First-principles data

Task: estimate the PBE+U result for La4CuMn3O12 [P-1].
Answer: maximum local moment m_max 3.51 μB, μ_0M_s 0.47 T, unsigned degree of spin polarisation at E_F 100 % and lowest energy among non-FM spin configurations, referenced to FM 34 meV per magnetic atom

Q: What does r²SCAN give for Ca3Co7Ni2B6 [Cmmm]?
A: The maximum local moment m_max is 0.60 μB, the μ_0M_s is 0.00 T and the unsigned degree of spin polarisation at E_F is 0.0 %.

Task: estimate the r²SCAN result for CsKCo2O5 [R-3m].
Answer: maximum local moment m_max 2.61 μB, μ_0M_s 0.00 T and lowest energy among non-FM spin configurations, referenced to FM -497 meV per magnetic atom

Task: estimate the r²SCAN+U result for trirutile LiNiFeF6 [P42nm].
Answer: maximum local moment m_max 4.09 μB, μ_0M_s 0.36 T and lowest energy among non-FM spin configurations, referenced to FM -33 meV per magnetic atom

Q: What does r²SCAN+rVV10 give for Na6FeCl8 [Fm-3m]?
A: The maximum local moment m_max is 3.56 μB, the μ_0M_s is 0.00 T and the lowest energy among non-FM spin configurations, referenced to FM is -1 meV per magnetic atom.

Q: What does r²SCAN give for MnFePd2Pt [I41/amd]?
A: The maximum local moment m_max is 4.00 μB, the μ_0M_s is 0.00 T, the unsigned degree of spin polarisation at E_F is 0.0 % and the lowest energy among non-FM spin configurations, referenced to FM is -82.9 meV per magnetic atom.

Q: What does r²SCAN give for GdAuSb [P63/mmc]?
A: The maximum local moment m_max is 7.09 μB, the μ_0M_s is 0.00 T, the unsigned degree of spin polarisation at E_F is 0.0 % and the lowest energy among non-FM spin configurations, referenced to FM is -11 meV per magnetic atom.

Task: estimate the r²SCAN result for Li3Ni4MnO8 [R-3m] (remark: the magnetic order is undecided).
Answer: maximum local moment m_max 2.75 μB, μ_0M_s 0.01 T, unsigned degree of spin polarisation at E_F 82 % and lowest energy among non-FM spin configurations, referenced to FM -1 meV per magnetic atom

Q: What does r²SCAN give for LaCoH5 [Immm]?
A: The maximum local moment m_max is 0.63 μB, the μ_0M_s is 0.00 T and the lowest energy among non-FM spin configurations, referenced to FM is -136 meV per magnetic atom.

Task: estimate the r²SCAN result for Fe2(OH)3Cl [P-1].
Answer: maximum local moment m_max 3.44 μB, μ_0M_s 0.00 T and lowest energy among non-FM spin configurations, referenced to FM -9 meV per magnetic atom

Q: What does r²SCAN give for LiMnF4 [P2/c]?
A: The maximum local moment m_max is 3.22 μB, the μ_0M_s is 0.00 T and the lowest energy among non-FM spin configurations, referenced to FM is -1 meV per magnetic atom.

Q: What does r²SCAN give for Mn5Co8Ge3 [R-3m]?
A: The maximum local moment m_max is 3.18 μB, the μ_0M_s is 1.46 T, the unsigned degree of spin polarisation at E_F is 87 % and the lowest energy among non-FM spin configurations, referenced to FM is 26 meV per magnetic atom.

Task: estimate the r²SCAN result for Heusler Ir2MnAl [Fm-3m].
Answer: maximum local moment m_max 3.77 μB, μ_0M_s 0.00 T, unsigned degree of spin polarisation at E_F 0.0 % and lowest energy among non-FM spin configurations, referenced to FM -31 meV per magnetic atom

Q: What does r²SCAN+U+rVV10 give for K2Mn5Cl12 [C2/m] (remark: the magnetic order is undecided)?
A: The maximum local moment m_max is 4.51 μB, the μ_0M_s is 0.00 T and the lowest energy among non-FM spin configurations, referenced to FM is -1 meV per magnetic atom.

Q: What does r²SCAN give for CaFeSiN3 [Cc]?
A: The maximum local moment m_max is 3.39 μB, the μ_0M_s is 0.00 T and the lowest energy among non-FM spin configurations, referenced to FM is -295 meV per magnetic atom.

Q: What does r²SCAN give for NpPd2Si2 [I4/mmm]?
A: The maximum local moment m_max is 3.72 μB, the μ_0M_s is 0.00 T, the unsigned degree of spin polarisation at E_F is 0.0 % and the lowest energy among non-FM spin configurations, referenced to FM is -27 meV per magnetic atom.

Q: What does r²SCAN+rVV10 give for Cs3MnBr5 [P63/mcm]?
A: The maximum local moment m_max is 4.55 μB, the μ_0M_s is 0.00 T and the lowest energy among non-FM spin configurations, referenced to FM is -5 meV per magnetic atom.

Task: estimate the r²SCAN result for Sc3MgFe2Si4 [Cm].
Answer: maximum local moment m_max 1.86 μB, μ_0M_s 0.01 T, unsigned degree of spin polarisation at E_F 2 % and lowest energy among non-FM spin configurations, referenced to FM -52 meV per magnetic atom

Q: What does r²SCAN+U+rVV10 give for BeMnCl4 [Cmcm]?
A: The maximum local moment m_max is 4.46 μB, the μ_0M_s is 0.00 T and the lowest energy among non-FM spin configurations, referenced to FM is -2 meV per magnetic atom.

Q: What does GGA-PBE give for SrMnF4 [Cmc21]?
A: The maximum local moment m_max is 4.09 μB, the μ_0M_s is 0.00 T and the lowest energy among non-FM spin configurations, referenced to FM is -43 meV per magnetic atom.

Task: estimate the r²SCAN+rVV10 result for Ba2CuHgO4 [P4/mmm].
Answer: maximum local moment m_max 0.48 μB, μ_0M_s 0.00 T and lowest energy among non-FM spin configurations, referenced to FM -50 meV per magnetic atom

Q: What does r²SCAN give for MgNiGeO4 [Imma]?
A: The maximum local moment m_max is 1.59 μB, the μ_0M_s is 0.00 T and the lowest energy among non-FM spin configurations, referenced to FM is -150 meV per magnetic atom.

Q: What does r²SCAN+U give for Na4FeO2F3 [P-3m1]?
A: The maximum local moment m_max is 4.04 μB and the μ_0M_s is 0.52 T.

Q: What does GGA-PBE give for BaFeO2F [P4/mmm]?
A: The maximum local moment m_max is 3.05 μB, the μ_0M_s is 0.00 T, the unsigned degree of spin polarisation at E_F is 0.0 % and the lowest energy among non-FM spin configurations, referenced to FM is -53 meV per magnetic atom.
When BaFeO2F (6H hexagonal perovskite, P63/mmc) is measured, the ordered moment is 3.32 μB (for Fe, 300 K, neutron powder diffraction).

Task: estimate the GGA-PBE result for Mn2Os [Fd-3m].
Answer: maximum local moment m_max 0.57 μB, μ_0M_s 0.34 T, unsigned degree of spin polarisation at E_F 63 % and lowest energy among non-FM spin configurations, referenced to FM 9 meV per magnetic atom

Task: estimate the r²SCAN+U result for Ni2SiO4 [P-3] (remark: the magnetic order is undecided).
Answer: maximum local moment m_max 1.68 μB and μ_0M_s 0.00 T
Experiment gives Ni2SiO4 (Pnma) an ordered moment of 2.03 μB (for Ni, 2 K, neutron powder diffraction).

Task: estimate the r²SCAN result for FrFeCoAs2 [P4/nmm].
Answer: maximum local moment m_max 2.82 μB, μ_0M_s 0.00 T, unsigned degree of spin polarisation at E_F 0.0 % and lowest energy among non-FM spin configurations, referenced to FM -296 meV per magnetic atom

Q: What does GGA-PBE give for Ni2Hf2Ta3O13 [Pm]?
A: The maximum local moment m_max is 0.79 μB, the μ_0M_s is 0.00 T, the unsigned degree of spin polarisation at E_F is 0.0 % and the lowest energy among non-FM spin configurations, referenced to FM is -49 meV per magnetic atom.

Q: What does r²SCAN+U+rVV10 give for VF3 [R-3c]?
A: The maximum local moment m_max is 1.54 μB, the μ_0M_s is 0.49 T and the lowest energy among non-FM spin configurations, referenced to FM is 3 meV per magnetic atom.

Task: estimate the r²SCAN+U result for perovskite FeTiO3 [Pnma].
Answer: maximum local moment m_max 3.42 μB, μ_0M_s 0.00 T and lowest energy among non-FM spin configurations, referenced to FM -18 meV per magnetic atom
Experiment gives FeTiO3 (ilmenite, R-3) an ordered moment of 4 μB (for Fe).

Task: estimate the r²SCAN result for ScMnFe [Imma].
Answer: maximum local moment m_max 3.19 μB, μ_0M_s 0.00 T, unsigned degree of spin polarisation at E_F 0.0 % and lowest energy among non-FM spin configurations, referenced to FM -64 meV per magnetic atom

Task: estimate the r²SCAN+U result for Sr5Ni2Fe2O11 [I4/mmm].
Answer: maximum local moment m_max 3.71 μB, μ_0M_s 0.00 T, unsigned degree of spin polarisation at E_F 0.0 % and lowest energy among non-FM spin configurations, referenced to FM -72 meV per magnetic atom